First-principles data

C40 VSi2 in P6222, (0001) surface, 4.2 Å film by RPBE -> density of states N(E) averaged over approximately E_F ± 0.2 eV 0.787 states/eV per atom
Pt2Cd3InZn2 in I4mm by PET-MAD-S 1.6 (machine-learned potential) -> transverse acoustic velocity v_T in polycrystalline form 1.374 km s⁻¹, elastic Debye temperature θ_D 178.0 K
monoclinic GaInCu2O4 in C2/m, monoclinic, neutral In-site vacancy, supercell size: 32 atoms by DFT-PBEsol -> net spin magnetisation per cell 3 Bohr magnetons, maximum local spin moment 0.242 Bohr magnetons
orthorhombic Ni2W7Fe in Amm2, orthorhombic by DFT-PBEsol -> density of states N(E) averaged over approximately E_F ± 0.4 eV 0.685 states/eV per atom, near-E_F spin polarization 9.12 %, maximum local spin moment 1.932 Bohr magnetons, excess enthalpy over a mechanical mixture of Fmmm Fe4Ni and Fmmm W4Ni 58.83 meV per atom
trigonal AlGaSc2N4 in P3m1, trigonal by DFT-PBEsol -> a-axis length 3.319 Å, c lattice constant 10.50 Å
L12 Au3Pd in Pm-3m, cubic, neutral Au-site vacancy, supercell size: 32 atoms, chemical potential limit: Au-rich by DFT-PBEsol -> E_f 1.16 eV
(11-20)-oriented rhombohedral Ca2N surface in R-3m, rhombohedral, slab thickness = 3.6 Å by DFT-PBEsol -> surface energy 0.68 J m-2
(001)-oriented FeSi-type RuSi surface, slab thickness = 7.1 Å by DFT-PBE -> ⟨d_NN⟩ 2.433 Å, extent of the slab's atomic coordinates along the surface normal 5.495 Å, minimum nearest-neighbour distance 2.424 Å
trigonal SnCd2S3 in P-3m1, trigonal by DFT-r2SCAN -> a-axis length 3.948 Å, c lattice constant 9.639 Å
Ge3N4 in I-43d, neutral H interstitial, 28-atom cell, Ge-rich by DFT-PBE -> E_f 1.36 eV
monoclinic V2NbTaO10 in Pm, monoclinic, N incorporated on the O sublattice (site 10 of 10), dopant: N, 5% by DFT-PBEsol -> net spin magnetisation per cell 1 Bohr magnetons, maximum local spin moment 0.366 Bohr magnetons
(110)-oriented fcc La surface in Fm-3m, cubic, slab thickness = 10.9 Å by DFT-PBEsol -> ⟨d_NN⟩ 3.527 Å, extent of the slab's atomic coordinates along the surface normal 8.833 Å, minimum nearest-neighbour distance 3.502 Å
monoclinic Si2GeN4 in P21/m, monoclinic, O incorporated on the N sublattice (site 2 of 4), substituted fraction x = 1/16 by DFT-PBEsol -> a-axis length 7.861 Å, lattice constant b 2.958 Å, c lattice constant 7.823 Å, average nearest-neighbor distance at the 3-coordinate dopant site 1.889 Å, relative change in volume per atom 2.112 %
GeSiO4 in P21, (001) surface, 14.1 Å film by MACE-MPA-0 (machine-learned potential) -> surface energy 1.39 J m-2
rhodochrosite (MnCO3), neutral interstitial F atom, 40-atom supercell, referenced to the pure elements by DFT-r2SCAN -> E_f -0.75 eV
monoclinic AlGa2InP4 in C2, monoclinic by DFT-PBEsol -> excess enthalpy over a mechanical mixture of I-42m In3AlP4 and I-42m Ga3AlP4 9.749 meV per atom
monoclinic SnGeSi4N8 in Pm, monoclinic, S incorporated on the N sublattice (site 4 of 8), dopant: S, 12.5% by DFT-PBEsol -> average nearest-neighbor distance at the 3-coordinate dopant site 2.426 Å, relative change in volume per atom 13.96 %
monoclinic TiBe12 in C2/m, monoclinic, neutral Be-site vacancy (10-fold site), supercell size: 26 atoms by DFT-r2SCAN -> density of states N(E) averaged over approximately E_F ± 0.4 eV 0.208 states/eV per atom
Ag3Br2I in I4/mmm, (110) surface, 11.6 Å film by DFT-PBEsol -> calculated smallest valence-to-conduction band gap at the same k-point 1.497 eV
orthorhombic SnO in Pmn21, orthorhombic, 2D sheet, 3-layer by DFT (LDA) -> calculated bandgap 1.63 eV; vs lab value: SnO (P4/nmm): optical gap = 4.2 eV (nanostructure, 1 layer, electron energy-loss onset)
tetragonal ordered Mg0.8Zn0.2O in I4/mmm, tetragonal by MACE-MPA-0+D3(BJ) (machine-learned potential) -> incompressibility 163 GPa
triclinic ordered Hf0.25Zr0.75O2 in P1, triclinic by DFT-PBE -> volumetric mass density 6.723 g cm⁻³, ⟨d_NN⟩ 2.091 Å, a-axis length 5.179 Å, lattice constant b 5.231 Å, c lattice constant 5.365 Å, average distance between Hf and its 7 nearest neighbours 2.157 Å
(010)-oriented monoclinic Si2CGe surface in Cm, monoclinic, slab thickness = 6.9 Å by DFT (LDA) -> electron affinity χ 4.75 eV
(001)-oriented C49 TiSi2 surface, slab thickness = 7.1 Å by DFT-PBEsol -> surface energy 1.86 J m-2